DFT results

formula; symmetry; system; theory; remark; result; experimental value
rhombohedral CdS; R3m; +1.5% uniaxial strain along [1-100]; DFT-PBEsol; -; V/N 24.9 Å^3/atom; unstrained CdS (F-43m): volume 24.81 Å³/atom (diffraction)
monoclinic Rh8AgAu; P2/m; -; DFT-r2SCAN; -; average nearest-neighbor distance at the 12-coordinate Rh site 2.717 angstrom; -
W3ZrS7Se; -; sheet; DFT-HSE06; doubtful: this k-mesh is coarse for a metal; work function Φ 6.03 eV; -
PbTiS3; Pm-3m; -; DFT-r2SCAN; -; "density ρ 5.407 g/cm^3; mean NN distance 2.577 angstrom; cell parameter a 4.760 angstrom; average nearest-neighbor distance at the 2-coordinate S site 2.380 angstrom"; PbTiS3 (tetragonal): density 5.6 g/cm³ (experimental density)